Simulation summary

We ran GGA-PBE on TaSi7C8 in No. 156 and found that its average volume per atom is 11 Å^3/atom.
When MoVS4 in No. 187 ((0001) plane strained biaxially by -2.4%) is calculated with PBE+D3(BJ), the average volume per atom is 16 Å^3/atom.
We ran PBE+D3(BJ) on VPtSSe3 in No. 156 and found that its average volume per atom is 19 Å^3/atom.
We ran DFT-LDA on Ta2CrN3 in No. 187 (at 4 GPa) (remark: doubtful) and found that its average volume per atom is 10 Å^3/atom.
We ran DFT-LDA on In7GaAs8 in No. 6 and found that its average volume per atom is 27 Å^3/atom.
In experiments on unstrained SiO2 (P6222), the volume is 13.23 Å³/atom (diffraction). We ran GGA-PBEsol on SiO2 in P6222 (+2% biaxial strain in the (10-10) plane) and found that its average volume per atom is 14 Å^3/atom.
We ran GGA-PBEsol on CuRuCoNi in F-43m and found that its average volume per atom is 12 Å^3/atom.
We ran PET-OMat-S (machine-learned potential) on CdZnBi4 in No. 22 and found that its average volume per atom is 34 Å^3/atom.
When TiMoCoAl in No. 47 ((010) plane strained biaxially by +1.5%) is calculated with PET-OMat-S (machine-learned potential), the average volume per atom is 14 Å^3/atom.
Measurements on MgAg (Pm-3m) find a volume of 17.64 Å³/atom (diffraction). We ran r²SCAN on B2 MgAg in Pm-3m and found that its average volume per atom is 18 Å^3/atom.
When CoPdSi2 in P21 is calculated with PET-OMat-S (machine-learned potential), the average volume per atom is 13 Å^3/atom.
Measurements on IrS2 (Pnma) find a volume of 16.54 Å³/atom (diffraction). When IrS2 in No. 136 is calculated with GGA-PBE, the average volume per atom is 18 Å^3/atom.
When Ni4GeSi3 in No. 146 ((0001) plane strained biaxially by -1.2%) is calculated with GGA-PBE, the average volume per atom is 12 Å^3/atom.
When InAuB2C2 in No. 164 is calculated with rev-vdW-DF2, the average volume per atom is 12 Å^3/atom.
As measured, Li (Fm-3m) has a volume of 21.35 Å³/atom (diffraction). When Li in No. 225 is calculated with PET-OMAD-S (machine-learned potential), the average volume per atom is 20 Å^3/atom.
When CaPt2Cd in No. 225 is calculated with optB88-vdW, the average volume per atom is 19 Å^3/atom.
We ran MACE-MPA-0 (machine-learned potential) on scheelite SrWO4 in No. 88 (at 5 GPa) and found that its average volume per atom is 14 Å^3/atom.
We ran SevenNet-0 (machine-learned potential) on Mo3CrN4 in C2/m (at 15 GPa) and found that its average volume per atom is 9 Å^3/atom.
We ran DFT-LDA on InGaTe2 in I222 (at 4 GPa) and found that its average volume per atom is 25 Å^3/atom.
When YSc4GaN6 in P4mm is calculated with GGA-PBEsol, the average volume per atom is 12 Å^3/atom.
When MnMoN2 in No. 187 ((11-20) plane strained biaxially by -1%) is calculated with GGA-PBEsol, the average volume per atom is 9 Å^3/atom.
When AlGa3O6 in No. 8 is calculated with PET-MAD-S 1.6 (machine-learned potential), the average volume per atom is 10 Å^3/atom.
Experimentally, K3Bi (P63/mmc) has a volume of 45.17 Å³/atom (diffraction). We ran DFT-LDA on cubic K3Bi in No. 225 and found that its average volume per atom is 36 Å^3/atom.
In the lab, unstrained Ca2PI (R-3m) shows a volume of 29.75 Å³/atom (diffraction). We ran PBE+D3(BJ) on Ca2PI in No. 166 (under uniaxial strain of +2.4% in the [11-20] direction) and found that its average volume per atom is 29 Å^3/atom.
We ran r²SCAN on TaSiC2 in No. 156 and found that its average volume per atom is 12 Å^3/atom.
When In2GaAl2Sb5 in No. 160 (under uniaxial strain of +0.5% in the [1-100] direction) is calculated with PBE+D3, the average volume per atom is 32 Å^3/atom.
When CrPdOSe in No. 6 (under uniaxial strain of -0.8% in the [001] direction) is calculated with SevenNet-0 (machine-learned potential) (remark: doubtful: it relaxed to a cell whose proportions differ from the given one's by over 8%), the average volume per atom is 16 Å^3/atom.
When HfSn2SiO8 in P3m1 is calculated with SevenNet-0 (machine-learned potential), the average volume per atom is 26 Å^3/atom.
When InGaPSb in No. 25 is calculated with r²SCAN, the average volume per atom is 27 Å^3/atom.
When Cs2YAgCl6 in No. 225 ((001) plane strained biaxially by +1%) is calculated with GGA-PBEsol, the average volume per atom is 30 Å^3/atom.
We ran PBE+D3(BJ) on SbVAs2I2 in No. 187 and found that its average volume per atom is 27 Å^3/atom.
We ran PET-OMAD-S (machine-learned potential) on AgLiCu2Te2 in No. 164 and found that its average volume per atom is 19 Å^3/atom.